According to r2SCAN meta-GGA, the (100) face of hercynite (Al2FeO4) has an adsorption energy of whole H2 in r2SCAN of -0.08 eV.
According to HSE06 hybrid DFT, SrBiS2F [P4/nmm] has a calculated band gap of 1.22 eV. When it is measured, the band gap is 1.07 eV (tetragonal layered, powder, optical absorption).
According to r2SCAN meta-GGA, tetragonal Ni5PrB2 [P4/mmm, no. 123] (remark: 4f levels left out) has a calculated band gap of 0.00 eV.
At the r2SCAN meta-GGA level, Ba8Sr2PdAu3O16 [P-4m2] shows a formation energy of -2.10 eV/atom.
At the r2SCAN+rVV10 level, Mo2SeS3 [P-6m2] shows a shear modulus of 38 GPa and a Young's modulus of 94 GPa.
According to r2SCAN meta-GGA, tetragonal GaZr3 [P42/n, no. 86] has a shear modulus of 45 GPa and a Young's modulus of 117 GPa.
According to r2SCAN meta-GGA, tetragonal ZnHgGeS4 [I-4, no. 82] has a density of 4.92 g/cm³, an energy above competing phases of 29 meV/atom and a cohesive energy of 2.99 eV/atom.
At the the RPA on parting layers (on PBEsol's orbitals, with r2SCAN+rVV10's spacing and relaxation) level, trigonal Al2Mg2Se4S [P-3m1, no. 164] shows an exfoliation energy by the RPA of 10.2 meV/Å².
According to r2SCAN meta-GGA, the (211) face of L12 Ni3Ge [Pm-3m, no. 221] has a surface energy of 2.12 J/m2.
According to r2SCAN meta-GGA, the (01-15) face of rhombohedral Al3FeLu2 [R-3m, no. 166] has a surface energy of 1.67 J/m2.
At the RPA on RPBE's orbitals, for r2SCAN's lowest face level, tetragonal ZnHf2 [I4/mmm, no. 139] shows a surface energy by the RPA of 1.82 J/m².
According to r2SCAN+rVV10, the (1-11) face of triclinic SnHgAg2Te3S [P1, no. 1] has a surface energy of 0.40 J/m2.
According to rev-vdW-DF2, trigonal Bi2SbTe3 [P-3m1, no. 164] has a volume of 34.1 Å³/atom.
According to G0W0 with spin-orbit coupling, monoclinic HfSr2Li2Se5 [C2/m, no. 12] has a calculated band gap of 2.05 eV.
According to r2SCAN meta-GGA, triclinic TiGe15Te8Se8 [P1, no. 1] has a formation energy of -0.13 eV/atom.
According to r2SCAN meta-GGA, the (1-20) surface of Sr24Hf5WO36 [P-3] has a work function of 1.99 eV.
At the r2SCAN+rVV10 level, orthorhombic TbO4N [Aem2, no. 39] (remark: 4f moments left out) shows a net magnetic moment of 0.00 μB/atom.
According to r2SCAN meta-GGA, hexagonal NiMn3Zr2 [P63/mmc, no. 194] has a formation energy of -0.24 eV/atom.
At the HSE06 hybrid DFT level, triclinic Ta3FeBi12O28 [P1, no. 1] shows a calculated band gap of 1.11 eV.
According to r2SCAN meta-GGA, Li2Ti4O9 [P-3c1] has a density of 3.85 g/cm³, an energy above competing phases of 4 meV/atom and a cohesive energy of 6.29 eV/atom.
At the r2SCAN meta-GGA level, the (201) face of orthorhombic GaPtY [Pnma, no. 62] shows a surface energy of 1.40 J/m2.
According to r2SCAN meta-GGA, La9In3O2 [P-3m1] has a volume of 28.8 Å³/atom.
According to r2SCAN+rVV10, La4Bi2S9 [Pnma] has a net magnetic moment of 0.00 μB/atom.
According to r2SCAN meta-GGA, rhombohedral BaHfB2O6 [R-3, no. 148] has a bulk modulus of 100 GPa.
At the r2SCAN meta-GGA level, interstitial H in Sc2CuGa8 [P4/mmm] shows a binding energy of one added H atom of -0.72 eV, a volume that one added H atom takes up of 6.1 Å³ and a change of the cell's net moment with one H atom added of 0.00 μB.
According to r2SCAN meta-GGA, the (110) face of cubic CuNi4U [F-43m, no. 216] has an adsorption energy of C by r2SCAN of 1.85 eV, an adsorption energy of O by r2SCAN of -1.55 eV and an adsorption energy of C less that of O by r2SCAN of 3.405 eV.
According to HSE06 hybrid DFT, orthorhombic Bi3TlO4Cl2 [Amm2, no. 38] has a calculated band gap of 2.40 eV.
At the r2SCAN+rVV10 level, melilite-type Ga2Sr2GeO7 shows a bulk modulus of 99 GPa.
According to r2SCAN meta-GGA, the (02-27) face of rhombohedral Y4Te2Se [R-3m, no. 166] has a surface energy of 0.98 J/m2.
According to r2SCAN meta-GGA, the (100) face of fcc Cd has a work function of 3.88 eV. Measurements on Cd (P63/mmc) find a work function of 4.04 eV (mean of literature values).
At the r2SCAN+rVV10 level, the (110) face of clinopyroxene ZnSiO3 shows a surface energy of 1.13 J/m2.
According to r2SCAN+U, orthorhombic VCuAgO4 [Pnma, no. 62] has a formation energy of -1.47 eV/atom.